First-principles data

| Crystal | Symmetry | Method | Result | expt. |
|---|---|---|---|---|
| SbSBr | Pnma | r²SCAN+rVV10 | band gap pressure coefficient -47.9 meV/GPa; calculated derivative of the band gap with respect to ln V 1.08 eV; calculated hydrostatic deformation potential of the lowest direct gap (dE/d ln V) -0.03 eV; bulk modulus 22.6 GPa | - |
| C6H11Cl13N2Zn6 | C2 | r²SCAN+rVV10 | band gap pressure coefficient -38.4 meV/GPa; calculated derivative of the band gap with respect to ln V 0.49 eV; calculated hydrostatic deformation potential of the lowest direct gap (dE/d ln V) 0.49 eV; bulk modulus 12.8 GPa | - |
| La2NiRuO6 | P21/c | r²SCAN+U | band gap pressure coefficient -8.1 meV/GPa; calculated derivative of the band gap with respect to ln V 1.33 eV; calculated hydrostatic deformation potential of the lowest direct gap (dE/d ln V) 0.04 eV; slope of ln(magnetic moment) vs. ln(volume) 0.28; bulk modulus 164 GPa | - |
| ZnNiTiO4 | Imma | r²SCAN+U | band gap pressure coefficient -7.6 meV/GPa; calculated derivative of the band gap with respect to ln V 1.39 eV; calculated hydrostatic deformation potential of the lowest direct gap (dE/d ln V) 1.47 eV; slope of ln(magnetic moment) vs. ln(volume) 0.03; bulk modulus 182 GPa | - |
| Pb2YSbO6 | C2/c | r²SCAN | band gap pressure coefficient -15.4 meV/GPa; calculated derivative of the band gap with respect to ln V 1.75 eV; calculated hydrostatic deformation potential of the lowest direct gap (dE/d ln V) 1.76 eV; bulk modulus 114 GPa | - |
| FeV2Se4 | Cm | r²SCAN | band gap pressure coefficient -13.7 meV/GPa; calculated derivative of the band gap with respect to ln V 0.92 eV; calculated hydrostatic deformation potential of the lowest direct gap (dE/d ln V) 0.96 eV; slope of ln(magnetic moment) vs. ln(volume) 0.59; bulk modulus 67.2 GPa | - |
| SrNi2S3 | P41212 | r²SCAN | band gap pressure coefficient 43.1 meV/GPa; calculated derivative of the band gap with respect to ln V -2.56 eV; bulk modulus 59.4 GPa | - |
| Ca(OH)2 | C2/c | r²SCAN | band gap pressure coefficient 76.3 meV/GPa; calculated derivative of the band gap with respect to ln V -4.23 eV; calculated hydrostatic deformation potential of the lowest direct gap (dE/d ln V) -4.23 eV; bulk modulus 55.4 GPa | Ca(OH)2 (P-3m1): bulk modulus 32.2 GPa (single crystal, Brillouin scattering) |
| Sr3WN4 | Pmn21 | r²SCAN | band gap pressure coefficient 47.2 meV/GPa; calculated derivative of the band gap with respect to ln V -3.50 eV; bulk modulus 74.2 GPa | - |
| Zn2MnTeO6 | C2/c | r²SCAN+U | band gap pressure coefficient 8.5 meV/GPa; calculated derivative of the band gap with respect to ln V -1.24 eV; calculated hydrostatic deformation potential of the lowest direct gap (dE/d ln V) -1.15 eV; slope of ln(magnetic moment) vs. ln(volume) 0.07; bulk modulus 146 GPa | - |
| TcSbO2F8 | P21/c | r²SCAN+rVV10 | band gap pressure coefficient 25.4 meV/GPa; calculated derivative of the band gap with respect to ln V -0.49 eV; calculated hydrostatic deformation potential of the lowest direct gap (dE/d ln V) -0.48 eV; bulk modulus 19.4 GPa | - |
| CePdBi | F-43m | r²SCAN+rVV10 | band gap pressure coefficient -34.0 meV/GPa; calculated derivative of the band gap with respect to ln V 2.75 eV; calculated hydrostatic deformation potential of the lowest direct gap (dE/d ln V) 2.64 eV; slope of ln(magnetic moment) vs. ln(volume) 0.32; bulk modulus 80.8 GPa | - |